Within PET-OMat-S (machine-learned potential), tetragonal AlGaTi in I4₁/amd is found to have a formation energy of -0.45 eV/atom.
tetragonal YCaSe₂ in P4/mmm was studied in LDA (remark: doubtful: it includes the strain energy of another functional's geometry), where its formation energy equals -2.00 eV/atom.
Within r2SCAN, rhombohedral TlLuPo₂ in R3̄m is found to have a formation energy of -0.93 eV/atom.
CrB-type NbB in Cmcm was studied in PBEsol, where its formation energy equals -0.85 eV/atom.
cubic IrTa₃ in Pm3̄n was studied in LDA (remark: doubtful: it includes the strain energy of another functional's geometry), where its formation energy equals -0.46 eV/atom.
Mg2Cu in Fddd was studied in r2SCAN, where its formation energy equals -0.10 eV/atom. As measured, Mg2Cu (Fddd) has a formation enthalpy of -28.65 kJ/mol (calorimetry).
Within PBEsol, tetragonal Al₄Ni₂PtCo in P4mm is found to have a formation energy of -0.72 eV/atom.
cubic Zn₄Pt₄Sr₃ in I4̄3m was studied in MS0, where its formation energy equals -0.60 eV/atom.
tetragonal Rh₈Ta in I4/mmm was studied in PET-OMat-S (machine-learned potential), where its formation energy equals -0.24 eV/atom.
Within OFR2, Zr3Ti2O5 in C2/m (remark: doubtful: it includes the strain energy of another functional's geometry) is found to have a formation energy of -2.60 eV/atom.
Within PET-MAD-S 1.6 (machine-learned potential), monoclinic Si₈GeCSn₆ in Cm is found to have a formation energy of 0.27 eV/atom.
Within r2SCAN, Cs3RbPd2Se4 in Cm is found to have a formation energy of -1.06 eV/atom.
Within MACE-MPA-0 (machine-learned potential), cubic GaNiCoTi in F4̄3m is found to have a formation energy of -0.52 eV/atom.
Within SevenNet-0 (machine-learned potential), Cs4IrS3O in P1 (remark: not the ground state) is found to have a formation energy of -0.87 eV/atom.
An isolated sheet of tetragonal GaNi₅Se₂ in I4/mmm (1-layer-thick film) was studied in vdW-DF-cx (remark: doubtful: it includes the strain energy of another functional's geometry), where its formation energy equals -0.24 eV/atom.
orthorhombic Pb₅S₂SeTe₂ in Imm2 was studied in HSE06, where its formation energy equals -0.51 eV/atom.
Within PBEsol, orthorhombic Pt₂YGe in Pnma is found to have a formation energy of -1.05 eV/atom.
Rb2VSe5 in C2 was studied in HSE06 (remark: not the ground state), where its formation energy equals -0.90 eV/atom.
Within r2SCAN, tetragonal CoRhRu in I4mm (remark: doubtful: it includes the strain energy of another functional's geometry) is found to have a formation energy of 0.14 eV/atom.
Within r2SCAN+SOC, orthorhombic ordered Ge₂.₅Si₁.₅C in Imm2 (remark: doubtful: it includes the strain energy of another functional's geometry) is found to have a formation energy of 0.38 eV/atom.
Within PBEsol, trigonal SnPdAuAg in P3m1 is found to have a formation energy of -0.07 eV/atom.
monoclinic MoSc₅N₆ in C2/m was studied in PBEsol, where its formation energy equals -1.84 eV/atom.
SrNiCu2Ga4 in R-3m was studied in r2SCAN, where its formation energy equals -0.30 eV/atom.
SrI2 in Pbca was studied in HSE06, where its formation energy equals -1.97 eV/atom. As measured, it has a formation enthalpy of -558.1 kJ/mol (298 K).
Within LDA, monoclinic WMo₂ReB₈ in Pm (remark: doubtful: it includes the strain energy of another functional's geometry) is found to have a formation energy of -0.39 eV/atom.
cubic ordered Ta₀.₇₅Nb₀.₂₅Mo in Im3̄m was studied in PBEsol, where its formation energy equals -0.17 eV/atom.
Within r2SCAN+SOC, monoclinic ordered Cd₀.₂₅Zn₀.₇₅S in Cm (remark: doubtful: it includes the strain energy of another functional's geometry) is found to have a formation energy of -0.93 eV/atom.
Within r2SCAN, hexagonal Cu₄Sc₃Si₂ in P6̄2m is found to have a formation energy of -0.56 eV/atom.
Within MS1, TaV5Si2 in P-4m2 is found to have a formation energy of -0.36 eV/atom.
Within SevenNet-l3i5 (machine-learned potential), hexagonal SnNi in P6₃/mmc is found to have a formation energy of -0.24 eV/atom. In the lab, SnNi (phase not stated) shows a formation enthalpy of -62.7 kJ/mol (298 K).
orthorhombic TaZrN₃ in Pnma was studied in PET-MAD-S 1.6 (machine-learned potential), where its formation energy equals -1.53 eV/atom.
tetragonal TiHf₂Mg₂ in I4/mmm was studied in r2SCAN+SOC (remark: doubtful: it includes the strain energy of another functional's geometry), where its formation energy equals 0.02 eV/atom.